{"compound": "ordered Ge1.5Si3.5C", "space_group": "P3m1, No. 156", "system": "neutral Si-site vacancy (V_Si) (site 7 of 7), 48-atom cell", "method": "HSE06", "D(E) averaged from about 0.4 eV below to about 0.4 eV above EF [states/eV per atom]": 0.121}
{"compound": "HfZrPdS6", "space_group": "P1, No. 1", "method": "MS1", "remark": "doubtful: it includes the strain energy of another functional's geometry", "formation energy from the elements [eV per atom]": -1.1}
{"compound": "FeBi2", "space_group": "I4/mcm, No. 140", "method": "HSE12", "theoretical bandgap energy [eV]": 0.0}
{"compound": "ZrPd4Zn5", "space_group": "P4/mmm, No. 123", "system": "neutral Pd-site vacancy (V_Pd) (next to 5 Pd, 8 Zn and 1 Zr), 40-atom cell", "method": "HSE06", "D(E) averaged from about 0.4 eV below to about 0.4 eV above EF [states/eV per atom]": 0.354}
{"compound": "AgCu", "space_group": "P4/nmm", "system": "(100) surface, 7.1 Å film", "method": "r2SCAN+SOC", "D(E) averaged from about 0.2 eV below to about 0.2 eV above EF [states/eV per atom]": 0.332}
{"compound": "wurtzite-stannite Cu2HgGeS4", "space_group": "Pmn2_1, No. 31", "method": "PET-OMAD-S+D3(BJ) (machine-learned potential)", "volume per atom [A^3/atom]": 19, "experiment": "Cu2HgGeS4 (I-42m): volume 19.84 Å³/atom (diffraction)"}
{"compound": "Cd4HgS4Se", "space_group": "R3m, No. 160", "method": "N12", "remark": "doubtful: it includes the strain energy of another functional's geometry", "formation energy from the elements [eV per atom]": -0.5}
{"compound": "6H-ZnS", "space_group": "P63mc", "system": "neutral Zn vacancy (site 2 of 3), 36-atom cell", "method": "LDA", "remark": "doubtful", "total magnetic moment per cell [μB]": 0.000}
{"compound": "B20 RuGe", "space_group": "P213", "system": "Cr substituting for Ru, 1 in 16", "method": "r2SCAN+rVV10", "remark": "doubtful: the moment doesn't fit the electron count, so bands are partly filled on this k-mesh", "total magnetic moment per cell [μB]": 2.74, "maximum site-projected spin moment [μB]": 2.978}
{"compound": "Lu3ScC2F4", "space_group": "Cm, No. 8", "method": "HSE06", "D_calc [g/cm³]": 8.171, "mean distance to the closest neighbouring atom [angstrom]": 2.290, "unit-cell parameter a [angstrom]": 14.25, "unit cell dimension b [angstrom]": 3.490, "cell parameter along the c axis [angstrom]": 6.041, "conventional unit-cell parameter β [°]": 115.0}
{"compound": "YScN2", "space_group": "C2/m", "method": "HSE03", "theoretical bandgap energy [eV]": 0.8}
{"compound": "Ag6InAl", "space_group": "P4/mmm", "system": "neutral Ag vacancy (next to 8 Ag and 4 Al), 32-atom cell", "method": "PBEsol", "D(E) averaged from about 0.4 eV below to about 0.4 eV above EF [states/eV per atom]": 0.320}